First-principles data

formula  space group  case  measured  method  remark  theoretical electronic band gap [eV]
C10H8BrN3O2  P21/m  -  -  HSE06+D3(BJ)  -  3.3
Fe<sub>3</sub>Cu<sub>5</sub>  P2/m  at p = 8 GPa  -  PBEsol+DMFT  -  0.0
ReWCr<sub>10</sub>  P-1  -  -  r2SCAN+rVV10  -  0.0
MgCoSn  P4/nmm  -  -  HSE06  -  0.0
FeGaI<sub>6</sub>  Cm  at p = 0.5 GPa  -  PBEsol0  -  2.6
CdB<sub>2</sub>GeO<sub>6</sub>  R-3  -  -  HSE06  -  5.4
ordered Sn<sub>0.125</sub>Ge<sub>0.125</sub>Si<sub>0.75</sub>  P1  -  -  HSE06  -  1.0
chalcopyrite silver indium selenide  -  +1% biaxial (110) strain at constant perpendicular cell length  unstrained AgInSe2 (chalcopyrite, I-42d): band gap = 1.24 eV (300 K)  PBE0  -  1.6
Pb<sub>2</sub>ZnS<sub>2</sub>Se  Cmc2<sub>1</sub>  -  -  HSE06  -  1.6
Co<sub>3</sub>Ni<sub>5</sub>Al<sub>4</sub>  P3m1  -  -  PBEsol+DMFT  -  0.0
C<sub>6</sub>H<sub>3</sub>F<sub>3</sub>  C2/c  at p = 4.5 GPa  -  HSE06+D3(BJ)  -  5.3
CoPtNi2Si5  P3m1  -  -  HSE06  -  0.0
La326 (La<sub>3</sub>Ni<sub>2</sub>O<sub>6</sub>)  I4/mmm  at p = 2 GPa  -  PBEsol+DMFT  -  0.0
Ga<sub>2</sub>SeTe<sub>2</sub>  Imm2  uniaxially strained by +1.5% along [100]  unstrained Ga2SeTe2 (defect zincblende, vacancies without long-range order, F-43m): band gap = 1.27 eV (optical transmission and reflectance)  M06  -  2.5
Y<sub>2</sub>Co<sub>2</sub>CIn<sub>2</sub>  C2/m  at p = 10 GPa  -  PBEsol+DMFT  -  0.0
wurtzite zinc telluride  P6<sub>3</sub>mc  +2% [11-20] uniaxial strain, lateral dimensions fixed  ZnTe (P63mc): band gap = 2.3 eV (nanostructure, micro-photoluminescence of single nanowires at room temperature)  PBEsol  -  1.2
V<sub>4</sub>S<sub>2</sub>Te<sub>3</sub>Se<sub>3</sub>  Pm  -  -  HISS  -  0.0
Hg<sub>3</sub>Mg<sub>3</sub>SSe<sub>5</sub>  P3m1  -  -  HSE06  -  0.8
lanthanum manganite (LaMnO<sub>3</sub>)  C2/m  -  LaMnO3 (orthorhombic perovskite, Pnma): band gap = 1.3 eV  HSE06  not the ground state  2.4
HgSnAs<sub>2</sub>  Pmn2<sub>1</sub>  -  -  r2SCAN  -  0.0
Cd<sub>3</sub>Mg<sub>3</sub>Se<sub>2</sub>Te<sub>4</sub>  Cm  -  -  PBEsol  -  1.3
Mo<sub>4</sub>AlSn  I422  -  -  HSE06  -  0.0
Cs<sub>2</sub>RbRhO<sub>6</sub>  Fm-3m  -  -  SCAN  -  0.0
Ta2Ir5RuSi4  I4/mmm  -  -  r2SCAN+SOC  -  0.0